Computed values

BeCu2GeTe4 (I-42m) by r2SCAN meta-GGA → compression modulus 56 GPa
Ca5O6Sc (C2/m) by r2SCAN meta-GGA → compression modulus 127 GPa
Ni4Si (I4/m) by r2SCAN meta-GGA → compression modulus 237 GPa
Se5Tb2Zr (Pnma) by r2SCAN meta-GGA → compression modulus 77 GPa
ScSn2 (I41/amd) by r2SCAN meta-GGA → compression modulus 69 GPa
CoTa2 (I4/mcm) by r2SCAN meta-GGA → compression modulus 237 GPa
rhombohedral LaAlO3 (R-3c) by r²SCAN+rVV10 → compression modulus 206 GPa; vs experimental value: bulk modulus = 190 GPa
B4C4Ta7 (Immm) by r2SCAN meta-GGA → compression modulus 321 GPa
ZrAl4C4 (P-3m1) by r2SCAN meta-GGA → compression modulus 185 GPa
MgN5Zr4 (I4/m) by r2SCAN meta-GGA → compression modulus 243 GPa
Ni3RuSi2 (Pmc2_1) by r2SCAN meta-GGA → compression modulus 234 GPa
Al3FeSi2 (I4cm) by r2SCAN meta-GGA → compression modulus 127 GPa
Ba2BiInSe5 (Cmc21) by r²SCAN+rVV10 → compression modulus 41 GPa
AsTe3Y4 (Cmmm) by DFT (PBEsol) → compression modulus 69 GPa
Co2SiZn (P4/mmm) by DFT (PBEsol) → compression modulus 207 GPa
O14Sb2Sr3V3 (P-1) by r2SCAN meta-GGA → compression modulus 45 GPa
HfO4Rb4 (P-1) by r2SCAN meta-GGA → compression modulus 34 GPa
ScMoO2 (C2/c) by r²SCAN+U → compression modulus 141 GPa
Cs2TeS2 (Cmc21) by r²SCAN+rVV10 → compression modulus 17 GPa
BaS2 (C2/c) by r²SCAN+rVV10 → compression modulus 40 GPa
CaTaO2N (Pmc21) by r2SCAN meta-GGA → compression modulus 170 GPa
Ca5CrN5 (C2/m) by r²SCAN+rVV10 → compression modulus 61 GPa
pyrochlore Lu2O7Ti2 by r2SCAN meta-GGA → compression modulus 211 GPa
As2MnTi (P-3m1) by r2SCAN meta-GGA → compression modulus 90 GPa